Computed values

According to r²SCAN, Al12 Li12 Mg5 in I$\bar{4}$3m has a formation energy of -0.09 eV/atom. According to r2SCAN+rVV10, Cs1 Dy1 S4 Si1 in P2$_1$2$_1$2$_1$ has a volume of 26.3 Å³/atom. Experimentally, Cs1 Dy1 S4 Si1 (P212121) has a volume of 26.71 Å³/atom (diffraction). According to r²SCAN, cubic trihafnium tetranitride in I$\bar{4}$3d has a bulk modulus of 216 GPa. When Hf3N4 (I-43d) is measured, the bulk modulus is 227 GPa (cubic (c-Hf3N4)). At the r2SCAN+rVV10, from the Fermi surface level, Dy6 Hf1 Mg1 S14 Sc2 in P2/m shows a mean plasma frequency of 1.82 eV. According to r2SCAN+rVV10, Bi2 Nb3 Te5 in R3m has a lattice thermal conductivity in its best direction at 300 K by the Boltzmann equation in r2SCAN of 6.75 W/(m K). At the Boltzmann equation in PET-MAD, on a structure that the potential relaxed and DFT didn't level, SrCdSi in F-43m (temperature: 300) shows a mean lattice thermal conductivity at 300 K by the Boltzmann equation in a learned potential of 1.67 W/(m K), a lattice thermal conductivity in its best direction at 300 K by the Boltzmann equation in a learned potential of 1.67 W/(m K), a lattice thermal conductivity in its worst direction at 300 K by the Boltzmann equation in a learned potential of 1.67 W/(m K), a ratio of the best direction's lattice thermal conductivity to the worst's at 300 K by the Boltzmann equation in a learned potential of 1.00, a mean lattice thermal conductivity with one isotope of each element at 300 K by the Boltzmann equation in a learned potential of 1.69 W/(m K) and a mean width of the phonons, as a share of their frequency, at 300 K by the Boltzmann equation in a learned potential of 4.67 %. According to r2SCAN+U, La3 Ni2 O9 Ta1 in P2$_1$/c has a bulk modulus of 157 GPa. According to Boltzmann equation in PET-OMat, on a structure that the potential relaxed and DFT didn't, Gd3 O6 Sc1 in Ia$\bar{3}$ (temperature: 300) has a mean lattice thermal conductivity at 300 K by the Boltzmann equation in a learned potential of 5.12 W/(m K), a lattice thermal conductivity in its best direction at 300 K by the Boltzmann equation in a learned potential of 5.12 W/(m K), a lattice thermal conductivity in its worst direction at 300 K by the Boltzmann equation in a learned potential of 5.12 W/(m K), a ratio of the best direction's lattice thermal conductivity to the worst's at 300 K by the Boltzmann equation in a learned potential of 1.00, a mean lattice thermal conductivity with one isotope of each element at 300 K by the Boltzmann equation in a learned potential of 5.13 W/(m K) and a mean width of the phonons, as a share of their frequency, at 300 K by the Boltzmann equation in a learned potential of 2.94 %. According to HSE, NaLiBaGaAlO2N2 in P2/m (temperature: 300) has a lattice thermal conductivity in its best direction at 300 K by the Boltzmann equation in HSE06 of 10.58 W/(m K), a mean lattice thermal conductivity with one isotope of each element at 300 K by the Boltzmann equation in HSE06 of 6.21 W/(m K), a share of the heat-carrying phonons' scattering that is by four-phonon collisions at 300 K by the Boltzmann equation in HSE06 of 6.0 %, a free path beyond which half of the heat is carried at 300 K by the Boltzmann equation in HSE06 of 32.7 nm, a lattice thermal conductivity along a at 300 K by the Boltzmann equation in HSE06 of 3.99 W/(m K) and a lattice thermal conductivity along b at 300 K by the Boltzmann equation in HSE06 of 10.58 W/(m K). According to r²SCAN, Ge2 Ru4 Ti1 Zr1 in P4/mmm (temperature: 300) has a lattice thermal conductivity along c at 300 K by the Boltzmann equation in r2SCAN of 16.87 W/(m K). According to r2SCAN+rVV10, the wurtzite gallium(III) arsenide(10$\bar{1}$0) surface in P6$_3$mc has a surface energy of 0.74 J/m2. When GaAs (zinc-blende, F-43m) is measured, the surface energy is 0.86 J/m² ((110) face). According to r²SCAN, Al13 Mg3 O2 in P$\bar{3}$m1 has a density of 2.82 g/cm³, an energy above competing phases of 40 meV/atom, a cohesive energy of 3.82 eV/atom and a states at Fermi level of 0.27 per eV per atom. According to HSE, silicon monofluoride in P$\bar{3}$m1 has a calculated band gap of 1.30 eV. According to Boltzmann equation in PET-MAD, on a structure that the potential relaxed and DFT didn't, Cs1 La1 S2 in R$\bar{3}$m (temperature: 300) has a share of the lattice thermal conductivity that is tunnelling between modes at 300 K by the Boltzmann equation in a learned potential of 1.88 %, a share of the heat-carrying phonons' scattering that is by four-phonon collisions at 300 K by the Boltzmann equation in a learned potential of 12.4 %, a free path beyond which half of the heat is carried at 300 K by the Boltzmann equation in a learned potential of 18.4 nm, a lattice thermal conductivity along a at 300 K by the Boltzmann equation in a learned potential of 3.39 W/(m K), a lattice thermal conductivity along b at 300 K by the Boltzmann equation in a learned potential of 3.39 W/(m K) and a lattice thermal conductivity along c at 300 K by the Boltzmann equation in a learned potential of 2.13 W/(m K). According to r²SCAN, Al2 Ge1 Mg1 N4 in I$\bar{4}$2m (temperature: 500) has a lattice thermal conductivity along c at 500 K by the Boltzmann equation in r2SCAN of 47.50 W/(m K). According to r²SCAN, BN in P63mc has a formation energy of -1.15 eV/atom. When BN (hexagonal, P63/mmc) is measured, the formation enthalpy is -59.97 kcal/mol (298 K, fluorine combustion calorimetry).